Calculated properties

W₂SeTe₃ (P3m1), Bi incorporated on the Te sublattice (Bi_Te) (site 3 of 3), site fraction 1/12
functional: rev-vdW-DF2
a: 3.469 Å
cell parameter along the c axis: 13.92 Å
average distance from the impurity site to the 3 nearest atoms: 2.875 Å
atomic volume change ΔΩ/Ω0: 0.110 %

PtCdAl₄ (R3̄m)
functional: GGA-PBEsol
a: 4.259 Å
cell parameter along the c axis: 21.32 Å
ρ: 6.180 g/cm3
mean distance to the closest neighbouring atom: 2.543 Å
separation of the closest pair of atoms: 2.480 Å

NbSb₂ (C2/m)
functional: GGA-PBEsol
a: 10.23 Å
b: 3.613 Å
cell parameter along the c axis: 8.307 Å
ρ: 8.405 g/cm3
mean distance to the closest neighbouring atom: 2.840 Å
β (conventional cell): 120.0 degrees
lab value: a = 10.23, b = 3.63, c = 8.33 Å (powder, X-ray diffraction, on the paper's own axes), density = 8.22 g/cm³ (monoclinic)

gamma-NaFeO₂
functional: r²SCAN
a: 5.538 Å
cell parameter along the c axis: 7.156 Å
lab value: a = 5.621, c = 7.365 Å (γ, 1273 K, neutron powder diffraction)

YScAl₂N₄ (P2/m), Si incorporated on the Al sublattice (Si_Al) (site 1 of 2), site fraction 1/8
functional: LDA
a: 5.300 Å
b: 3.074 Å
cell parameter along the c axis: 5.319 Å
average distance from the impurity site to the 6 nearest atoms: 2.047 Å
atomic volume change ΔΩ/Ω0: -1.065 %

tetragonal rutile VO₂
functional: GGA-PBE
a: 4.586 Å
cell parameter along the c axis: 2.839 Å
ρ: 4.612 g/cm3
mean distance to the closest neighbouring atom: 1.923 Å
separation of the closest pair of atoms: 1.923 Å
lab value: a = 4.54 Å (rutile, X-ray diffraction), density = 4.65 g/cm³ (C4 (rutile type))

Ga₄P₂AsSb (P3m1), Si incorporated on the Sb sublattice (Si_Sb), site fraction 1/4
functional: GGA-PBE
a: 4.003 Å
cell parameter along the c axis: 13.35 Å
average distance from the impurity site to the 4 nearest atoms: 2.400 Å
atomic volume change ΔΩ/Ω0: -2.430 %

Sn₂Si₃CGe₄ (Imm2), Al incorporated on the Si sublattice (Al_Si) (site 3 of 3), site fraction 1/9
functional: GGA-PBE
a: 3.852 Å
b: 4.002 Å
cell parameter along the c axis: 28.67 Å
average distance from the impurity site to the 4 nearest atoms: 2.453 Å
atomic volume change ΔΩ/Ω0: 0.464 %

Zr₂CSn MAX phase, B incorporated on the C sublattice (B_C), site fraction 1/8
functional: r²SCAN
a: 3.390 Å
cell parameter along the c axis: 14.66 Å
average distance from the impurity site to the 6 nearest atoms: 2.352 Å
atomic volume change ΔΩ/Ω0: 0.885 %

KAuC₂N₂ (R3̄), Sr incorporated on the K sublattice (Sr_K) (site 1 of 2), site fraction 1/6
functional: GGA-PBE
a: 7.371 Å
cell parameter along the c axis: 26.42 Å
average distance from the impurity site to the 6 nearest atoms: 2.632 Å
atomic volume change ΔΩ/Ω0: -4.553 %

ZrTi₃Si₈ (Amm2), Sb incorporated on the Si sublattice (Sb_Si) (next to 4 Si and 4 Ti), site fraction 1/24
functional: r²SCAN
a: 7.229 Å
b: 3.596 Å
cell parameter along the c axis: 14.01 Å
average distance from the impurity site to the 8 nearest atoms: 2.716 Å
atomic volume change ΔΩ/Ω0: 2.088 %

MgTiO3 (C2/m)
functional: GGA-PBEsol
a: 11.16 Å
b: 2.938 Å
cell parameter along the c axis: 6.556 Å

SnSiO₄ (Cmmm)
functional: r²SCAN
a: 6.254 Å
b: 6.427 Å
cell parameter along the c axis: 2.950 Å

SnPtSe₄ (C2/m)
functional: PBE+D3(BJ)
a: 12.74 Å
b: 3.810 Å
cell parameter along the c axis: 6.578 Å
ρ: 7.605 g/cm3
mean distance to the closest neighbouring atom: 2.563 Å
β (conventional cell): 120.6 degrees

TaS₂ (R3̄m)
functional: PBE+D3(BJ)
a: 3.329 Å
cell parameter along the c axis: 17.85 Å
ρ: 7.129 g/cm3
mean distance to the closest neighbouring atom: 2.466 Å
average interlayer spacing: 5.949 Å
lab value: TaS2 (hexagonal, P63/mmc): density = 6.86 g/cm³

Ga₃AlO₆ (R3), Si incorporated on the Ga sublattice (Si_Ga) (site 2 of 3), site fraction 1/12
functional: GGA-PBEsol
a: 4.947 Å
cell parameter along the c axis: 13.39 Å
average distance from the impurity site to the 6 nearest atoms: 1.831 Å
atomic volume change ΔΩ/Ω0: 0.356 %

SnSi₄C₅ (R3m), Ge incorporated on the Si sublattice (Ge_Si) (site 4 of 4), site fraction 1/28
functional: GGA-PBE
a: 3.198 Å
cell parameter along the c axis: 39.49 Å
average distance from the impurity site to the 4 nearest atoms: 2.009 Å
atomic volume change ΔΩ/Ω0: 0.417 %

HfZrSe₃Te (P3m1)
functional: r2SCAN+D3(BJ)
a: 3.814 Å
cell parameter along the c axis: 12.68 Å

Ti₂WAl₉ (P4/mmm), Ge incorporated on the Al sublattice (Ge_Al) (site 3 of 4), site fraction 1/18
functional: GGA-PBEsol
a: 3.964 Å
cell parameter along the c axis: 11.67 Å
average distance from the impurity site to the 12 nearest atoms: 2.810 Å
atomic volume change ΔΩ/Ω0: -0.006 %

Ga₇AlAs₈ (Pm), Te incorporated on the As sublattice (Te_As) (site 1 of 6), site fraction 1/16
functional: r²SCAN
a: 6.626 Å
b: 8.085 Å
cell parameter along the c axis: 6.961 Å
average distance from the impurity site to the 4 nearest atoms: 2.696 Å
atomic volume change ΔΩ/Ω0: 2.381 %

GaP (P3m1), Hg incorporated on the Ga sublattice (Hg_Ga), site fraction 1/18
functional: GGA-PBEsol
a: 3.844 Å
cell parameter along the c axis: 6.339 Å
average distance from the impurity site to the 4 nearest atoms: 2.481 Å
atomic volume change ΔΩ/Ω0: 0.987 %

SnSiC₂ (P3m1), In incorporated on the Sn sublattice (In_Sn) (site 2 of 3), site fraction 1/12
functional: GGA-PBEsol
a: 3.312 Å
cell parameter along the c axis: 16.47 Å
average distance from the impurity site to the 4 nearest atoms: 2.161 Å
atomic volume change ΔΩ/Ω0: -0.109 %

HfNbAl6 (C2/m)
functional: GGA-PBE
a: 9.612 Å
b: 3.891 Å
cell parameter along the c axis: 7.801 Å
ρ: 5.397 g/cm3
mean distance to the closest neighbouring atom: 2.740 Å
β (conventional cell): 113.9 degrees

Pd3In2PCl (R3m), N substituting for P, 1 in 4
functional: GGA-PBEsol
a: 5.710 Å
cell parameter along the c axis: 13.59 Å
average distance from the impurity site to the 3 nearest atoms: 2.003 Å
atomic volume change ΔΩ/Ω0: -1.463 %

GeSe, two-dimensional structure
functional: GGA-PBEsol
a: 3.944 Å
b: 4.067 Å
vertical distance between the top and bottom atoms: 2.636 Å

Cd₆S₅Se (P3m1), Ag incorporated on the Cd sublattice (Ag_Cd) (site 3 of 6), doped with 16.7% silver
functional: GGA-PBEsol
a: 4.116 Å
cell parameter along the c axis: 20.32 Å
average distance from the impurity site to the 4 nearest atoms: 2.497 Å
atomic volume change ΔΩ/Ω0: -2.069 %

HfSnS₃Se (P3m1)
functional: PBE+D3(BJ)
a: 3.671 Å
cell parameter along the c axis: 11.75 Å

HfZrNi₂Al₂ (P6̄2m)
functional: GGA-PBEsol
a: 6.823 Å
cell parameter along the c axis: 6.876 Å

TiTaAl₄ (Amm2)
functional: GGA-PBE
a: 4.001 Å
b: 3.928 Å
cell parameter along the c axis: 12.24 Å
ρ: 5.813 g/cm3
mean distance to the closest neighbouring atom: 2.727 Å
separation of the closest pair of atoms: 2.715 Å

GaAl₅N₆ (P3m1), Si incorporated on the Al sublattice (Si_Al) (site 3 of 5), doped with 20% silicon
functional: GGA-PBEsol
a: 3.128 Å
cell parameter along the c axis: 15.04 Å
average distance from the impurity site to the 4 nearest atoms: 1.853 Å
atomic volume change ΔΩ/Ω0: -0.108 %

LiZn (Fd-3m)
functional: LDA
a: 5.946 Å
ρ: 4.571 g/cm3
mean distance to the closest neighbouring atom: 2.575 Å
separation of the closest pair of atoms: 2.575 Å
lab value: a = 6.222 Å (NaTl type (B32))

NbCoTe2 (P21/c)
functional: PBE+D3(BJ)
a: 8.051 Å
b: 6.230 Å
cell parameter along the c axis: 7.692 Å
ρ: 7.957 g/cm3
mean distance to the closest neighbouring atom: 2.538 Å
β (conventional cell): 118.3 degrees
lab value: a = 8.161, b = 6.298, c = 7.852 Å (powder X-ray diffraction, on the paper's own axes)